Formula, Symmetry, Functional, Remark, Maximum zone-center phonon frequency (no LO-TO splitting) [cm⁻¹], expt.
Y3Ni4B4C3, No. 139, DFT (r2SCAN), without LO-TO splitting, 1276, -
Bi2ZnSnO6, P21/c, DFT (r2SCAN), without LO-TO splitting, 599, -
SrZr(BO3)2, No. 148, DFT (r2SCAN), without LO-TO splitting, 1245, -
CH2HgN5, No. 14, r2SCAN+rVV10, without LO-TO splitting, 3510, -
orthorhombic antimony selenide, No. 62, r2SCAN+rVV10, without LO-TO splitting, 230, "highest zone-centre phonon 213.3 cm⁻¹ (orthorhombic Pbnm, single crystal, Raman spectroscopy)"
D019 MoCo3, -, DFT (r2SCAN), without LO-TO splitting, 290, -
TiTaO4, No. 65, PBEsol+U, without LO-TO splitting, 793, -
double perovskite Ba2NiMoO6, No. 225, PBEsol+U, without LO-TO splitting, 783, -